First-principles data

Task: estimate the r2SCAN meta-GGA result for In3Cu5O4 (Cm) (P = 4.5 GPa).
Answer: calculated band gap 0.00 eV

Task: estimate the r2SCAN meta-GGA result for Ti2MoN3 (Immm) (P = 12 GPa).
Answer: longest Ti bond length in the first coordination shell 2.115 Å and relative volume change -3.493 %

Q: What does HSE03 give for Au2CdMnCl6 (R3)?
A: The maximum spin magnetic moment on a single atom is 4.542 μ_B.

Task: estimate the LAK result for Si (elemental silicon).
Answer: volume 20.4 Å3/atom
When it is measured, the volume is 20.02 Å³/atom (diffraction).

Q: What does HSE06 hybrid DFT give for MnSe (Fm-3m)?
A: The maximum spin magnetic moment on a single atom is 4.397 μ_B.

Q: What does DFT (PBE) give for DyMn4Al8 (I4/mmm)?
A: The volume is 15.1 Å3/atom.

Q: What does PET-OMAD-S (machine-learned potential) give for Pb5SnS4Se2 (C2/m) (under uniaxial strain of +3% in the [010] direction)?
A: The volume is 26.4 Å3/atom.

Task: estimate the PET-OMat-S (machine-learned potential) result for TaSiC2 (P3m1) (-0.5% biaxial strain in the (0001) plane).
Answer: strain energy 0.686 meV per atom and average in-plane normal stress (+ tensile, − compressive) -1.820 GPa